* GeTiO<sub>4</sub> [P-3m1], P-3m1 order with 62% unlike pairs: rigid-ion Morse (force field) cell volume per atom 22.0 Å³/atom
* Cd<sub>2</sub>SeTe [R3m]: GGA-PBEsol cell volume per atom 31.2 Å³/atom
* Si<sub>3</sub>Ge<sub>5</sub> [P3m1]: SevenNet-l3i5 (machine-learned potential) cell volume per atom 22.5 Å³/atom
* chromium tantalate (CrTaO<sub>4</sub>) [I4<sub>1</sub>md], +1% biaxial strain in the (001) plane: SevenNet-0 (machine-learned potential) cell volume per atom 11.5 Å³/atom
* Hf-Au compound HfAu<sub>2</sub> [I4/mmm]: GGA-PBEsol cell volume per atom 17.9 Å³/atom
* Cd<sub>2</sub>ZnS<sub>2</sub>Se [Imm2], -2.4% uniaxial strain along [010]: Stillinger-Weber (force field) cell volume per atom 23.8 Å³/atom
* NbZr3O8 [I4/mmm]: MACE-MPA-0 (machine-learned potential) cell volume per atom 11.2 Å³/atom
* Sb<sub>2</sub>InP<sub>3</sub> [P-6m2]: MACE-MPA-0 (machine-learned potential) cell volume per atom 27.6 Å³/atom
* Sn7Ge3Si2 [P3m1], -0.8% uniaxial strain along [1-100]: GFN1-xTB (tight binding) cell volume per atom 29.1 Å³/atom
* Mn-Fe-Co compound MnFeCo<sub>6</sub> [Fm-3m]: r²SCAN cell volume per atom 11.3 Å³/atom
* Sr-Pt-Zn compound SrPtZn [Ima2], -1.6% biaxial strain in the (001) plane: GGA-PBE cell volume per atom 22.3 Å³/atom
* Ti-Mo compound TiMo [R-3m], at 6 GPa: GGA-PBE cell volume per atom 15.8 Å³/atom
* La-In compound LaIn<sub>3</sub> [Pm-3m]: LDA cell volume per atom 25.2 Å³/atom
* Ba<sub>2</sub>TiSnO<sub>6</sub> (barium titanium tin oxide) [P4/mmm], -1% biaxial strain in the (001) plane: GGA-PBE cell volume per atom 13.7 Å³/atom
* Ga<sub>5</sub>AlP<sub>6</sub> (gallium aluminum phosphide) [Cm]: PET-OMat-S (machine-learned potential) cell volume per atom 20.9 Å³/atom
* indium(III) sulfide (In<sub>2</sub>S<sub>3</sub>) [Cc]: PBE+D3(BJ) cell volume per atom 25.2 Å³/atom [observed: In2S3 (R-3c): volume = 21.83 Å³/atom (diffraction)]
* In<sub>3</sub>GaP<sub>2</sub>As<sub>2</sub> [Cm], +1% biaxial strain in the (001) plane: PET-MAD-S 1.6 (machine-learned potential) cell volume per atom 25.9 Å³/atom
* Li2SnN2 [P-3m1], +1.5% uniaxial strain along [0001]: GGA-PBEsol cell volume per atom 10.1 Å³/atom
* CdHgAsBr [R3m]: GGA-PBE cell volume per atom 33.2 Å³/atom
* zinc-blende aluminium phosphide [F-43m], +1.6% biaxial strain in the (111) plane: GGA-PBEsol cell volume per atom 21.0 Å³/atom
* L12 AgPt3 [Pm-3m], -4.5% uniaxial strain along [001]: GGA-PBEsol cell volume per atom 15.2 Å³/atom [observed: unstrained AgPt3 (Pm-3m): volume = 14.83 Å³/atom (diffraction)]
* SnSb<sub>2</sub>Te<sub>4</sub> [R-3m]: rev-vdW-DF2 cell volume per atom 32.6 Å³/atom [observed: volume = 31.94 Å³/atom (diffraction)]
* CoNi2Si6 [Immm], +3% biaxial strain in the (001) plane: GGA-PBEsol cell volume per atom 13.2 Å³/atom
* CaSe2 [I4/mmm], +1% uniaxial strain along [001]: rVV10 cell volume per atom 27.1 Å³/atom